First-principles data

CuIn4P4Se in R3m by hybrid DFT (HSE06) -> calculated bandgap energy 0.0 eV
Zn2PCl2 in C2/m, lattice parameters set to Hg2PCl2 values by DFT-PBEsol -> calculated bandgap energy 1.8 eV
In2Si2S3O3 in P1 by B3PW91 -> calculated bandgap energy 3.1 eV
ScAg2InO4 in P-3m1 by DSH -> calculated bandgap energy 2.9 eV
B8 magnesia by WC -> calculated bandgap energy 3.1 eV; vs experiment: MgO (rock salt, Fm-3m): band gap = 7.83 eV
ordered In0.5Ga0.5N in I-42d, biaxially strained by -1% in the (001) plane by hybrid DFT (HSE06) -> calculated bandgap energy 1.6 eV; vs experiment: In0.5Ga0.5N (alloy, wurtzite, P63mc): band gap = 1.75 eV (film, 295 K, optical absorption)
Re4S4TeSe3 in R3m by DFT-PBEsol -> calculated bandgap energy 0.0 eV
SrGe2Br3Cl3 in Cm by DD-r²SCANH (remark: doubtful: the cells may differ in a second way, such as a distortion that only some of them made, so their differences needn't come from the stated change) -> calculated bandgap energy 4.2 eV
Sr3LaO4 in C2/m by hybrid DFT (HSE06) -> calculated bandgap energy 0.0 eV
CaAlGa3O7 in P1, +1% axial strain in the [010] direction by DD-RSH-CAM -> calculated bandgap energy 7.0 eV
ordered GaSb0.5P0.5 in P-4m2 by DFT (r2SCAN) -> calculated bandgap energy 0.5 eV
Rb2NaIrCl6 in Fm-3m by hybrid DFT (HSE06) -> calculated bandgap energy 3.1 eV
Mg5ZnO6 in P-3m1, at 5 GPa by hybrid DFT (HSE06) -> calculated bandgap energy 5.6 eV
YWN3 in Pm, +2.4% biaxial strain in the (001) plane, other dimensions held by GLLB-SC -> calculated bandgap energy 2.3 eV
Zr2AuAg in I4/mmm, lattice parameters set to Zr2AuZn values by HSE12 -> calculated bandgap energy 0.0 eV
Nb4Ti3Mo2 in P-3m1 by HISS -> calculated bandgap energy 0.0 eV
Ti2TaS5Se in P3m1, at 6 GPa by HISS -> calculated bandgap energy 0.0 eV
CdHg2Zn2Se5 in I-4m2, biaxially strained by +2% in the (001) plane by CAM-B3LYP -> calculated bandgap energy 3.2 eV
PMCA copper zinc tin sulfide by hybrid DFT (HSE06) -> calculated bandgap energy 1.2 eV
Ca4N4SeS in C2 by HISS (remark: doubtful) -> calculated bandgap energy 0.6 eV
MgCdSSe in P3m1, biaxially strained by +2% in the (0001) plane by AM05 -> calculated bandgap energy 1.4 eV
ilmenite-type zinc metatitanate, +2.25% strain along [0001], no Poisson relaxation by DFT (LDA) -> calculated bandgap energy 2.9 eV; vs experiment: unstrained ZnTiO3 (R-3): band gap = 3.1 eV
TiMnTe4 in P-3m1, at 1 GPa by HISS -> calculated bandgap energy 0.0 eV
AgCuCdSnSeS3 in P1 by r²SCAN+D3(BJ)-ATM -> calculated bandgap energy 0.3 eV
CsZnP in P6_3/mmc by DFT (LDA) -> calculated bandgap energy 0.3 eV
VCr2 in C2/m by hybrid DFT (HSE06) -> calculated bandgap energy 0.0 eV
La2NiPd in P4/mmm by HSE12s -> calculated bandgap energy 0.0 eV
MgB2GeN4 in I-42m by hybrid DFT (HSE06) -> calculated bandgap energy 4.5 eV
Ti3Mo2Si3C8 in P3m1 by DFT-PBEsol -> calculated bandgap energy 0.0 eV
Ga4AlAs3Sb2 in R3m, biaxially strained by +1.2% in the (10-10) plane by hybrid DFT (HSE06) -> calculated bandgap energy 0.2 eV
rhombohedral tungsten disulphide, shear strain of +6.75% between the [11-20] and [0001] directions by DD-RSH-CAM -> calculated bandgap energy 1.8 eV; vs experiment: unstrained WS2 (3R, R3m): optical gap = 2.07 eV
Zr2Nb in I4/mmm by DFT-PBEsol -> calculated bandgap energy 0.0 eV